TaP (tantalum phosphide) in P-6m2, cell parameters taken from MoP by DFT (PBEsol) → lowest optical phonon at the zone centre (negative if imaginary) 420.2 cm⁻¹
SiSn in Cm, ε_biax = +2% in the (001) plane, all other strains zero by PBE0 (remark: doubtful: the step to a band edge, which was taken from another method's bands, may not hold here) → computed band gap 1.09 eV
Ga2CS in P3m1, ε_biax = +3% in the (0001) plane, all other strains zero by DFT (PBE) (remark: doubtful) → computed smallest direct gap 0.829 eV
AgIn in Pm, biaxially strained by -0.8% in the (001) plane by SevenNet-l3i5 (machine-learned potential) → energy relative to the unstrained cell 0.304 meV/atom, mean in-plane stress, positive in tension -0.281 GPa
PdNiSi2 in P21, -0.75% strain applied along the [001] axis by DFT (PBEsol) → lattice constant a 4.505 Å, lattice constant b 4.843 Å, lattice constant c 4.630 Å, density 7.281 g/cm³, mean distance to the nearest neighbour 2.403 Å, shortest distance from Si to its first shell of neighbours 2.395 Å
ZrVC2 in P4/mmm by SevenNet-l3i5 (machine-learned potential) → formation energy -0.38 eV/atom
CuAlO2 (cuprous aluminate) in I-42d by rigid-ion Morse (force field) → volume 9.3 Å³/atom [measured: CuAlO2 (R-3m): volume = 10.04 Å³/atom (diffraction)]
InSc3O6 in Cm, biaxially strained by +3.6% in the (010) plane by DFT (LDA) → computed band gap 2.97 eV
SiGe in P3m1 by DFT (r2SCAN) → computed band gap 0.46 eV [measured: Si0.5Ge0.5 (alloy, amorphous): optical gap = 1.45 eV (film, hydrogenated a-Si,Ge:H, about 50 at.% Ge, glow discharge, Tauc plot)]
Ag2AuSn in P3m1, biaxially strained by +0.5% in the (0001) plane by vdW-DF-cx (remark: doubtful) → density of states within about 0.2 eV of the Fermi level 0.299 states/eV per atom
CdZn4SeTe4 in R-3m by r²SCAN+D3(BJ) (remark: doubtful: it includes the strain energy of another functional's geometry) → formation energy -0.30 eV/atom
TiMo2CrB4 in Amm2, +2% biaxial strain in the (100) plane, other dimensions held by DFT (PBE) → magnetic moment 0.09 μB/atom
La2Zn17 in R-3m by PET-OMat-S (machine-learned potential) → volume 16.9 Å³/atom [measured: volume = 16.89 Å³/atom (diffraction)]
Au3CuSn4 in P2/m, +3% strain applied along the [001] axis by DFT (r2SCAN) → density of states within about 0.2 eV of the Fermi level 0.330 states/eV per atom, energy relative to the unstrained cell 2.180 meV/atom, uniaxial stress, positive in tension 1.181 GPa
ZrMoPt4Si6 in Pm, -1.5% uniaxial strain along [001] by DFT (PBEsol) → lattice constant a 5.514 Å, lattice constant b 3.576 Å, lattice constant c 9.213 Å, density 10.38 g/cm³, mean distance to the nearest neighbour 2.453 Å, shortest distance from Si to its first shell of neighbours 2.404 Å
InGaO2, sheet by PBE0@PBE (remark: doubtful) → electron affinity 6.03 eV
Sc2Se2Te, isolated sheet by MACE-MPA-0 (machine-learned potential) → formation energy -1.50 eV/atom
LiCuCl2 in P4/mmm by SevenNet-l3i5 (machine-learned potential) → formation energy -1.05 eV/atom
scheelite-type HfSiO4 in I41/a by PET-OMAD-S+D3(BJ) (machine-learned potential) → volume 9.5 Å³/atom [measured: HfSiO4 (I41/amd): volume = 10.73 Å³/atom (diffraction)]
MgO in Pm-3n, -2% biaxial strain in the (001) plane by DFT (PBE) → energy relative to the unstrained cell 8.252 meV/atom, mean in-plane stress, positive in tension -4.375 GPa
AgCuSn2 in Pmm2 by DFT (PBEsol) → formation energy 0.13 eV/atom
CsCNS in Pnma, -0.5% biaxial strain in the (001) plane by DFT (PBEsol) → lattice constant a 7.892 Å, lattice constant b 6.200 Å, lattice constant c 8.280 Å, density 3.131 g/cm³, mean distance to the nearest neighbour 1.783 Å, shortest distance from Cs to its first shell of neighbours 3.119 Å [measured: CsCNS (Pnma): a = 7.978, b = 6.332, c = 8.332 Å (diffraction, on the paper's own axes); unstrained CsCNS (orthorhombic, Pnma): density = 2.98 g/cm³]
W2Mo3 in C2/m, +0.75% strain applied along the [100] axis by DFT (r2SCAN) → longest distance from W to its first shell of neighbours 2.750 Å, mean transverse strain -0.206 %
Fe3Co3PtNi5 in Pm, +1.2% strain applied along the [001] axis by DFT (PBEsol) → density of states within about 0.4 eV of the Fermi level 0.834 states/eV per atom, spin polarisation near the Fermi level -44.85 %, largest spin moment on one atom 2.765 μB, energy relative to the unstrained cell 1.001 meV/atom, uniaxial stress, positive in tension 2.548 GPa
Zn2Ga3AlO8 in R-3m, biaxially strained by -0.75% in the (0001) plane by MACE-MPA-0 (machine-learned potential) → energy relative to the unstrained cell 1.309 meV/atom, mean in-plane stress, positive in tension -2.687 GPa
MgGeN2 (magnesium germanium nitride) in P3m1 by PET-MAD-S 1.6 (machine-learned potential) → elastic constant C44 66.20 GPa
WSiC2 in R3m by DFT (PBEsol) → lowest optical phonon at the zone centre (negative if imaginary) 132.7 cm⁻¹
CdAl4O7 in C2/c, -1.2% uniaxial strain along [100] by PBE0@PBE → computed band gap 5.63 eV
SnPb3O4 in I4mm, biaxially strained by -1.2% in the (001) plane by DFT (LDA) → computed smallest direct gap 1.948 eV
B1 barium selenide, at 0.5 GPa by PW91 → volume 36.5 Å³/atom [measured: BaSe (Fm-3m) at ambient pressure: volume = 35.94 Å³/atom (diffraction)]
MnHfO2Br2 in Pmm2, +2.4% strain applied along the [010] axis by rev-vdW-DF2 → magnetic moment 0.00 μB/atom
Cu2ZnSnO4 in P4mm, at 6 GPa by r²SCAN+D3(BJ) (remark: doubtful: the cell's symmetry or starting geometry may have kept it from a lower structure) → density of states within about 0.2 eV of the Fermi level 0.326 states/eV per atom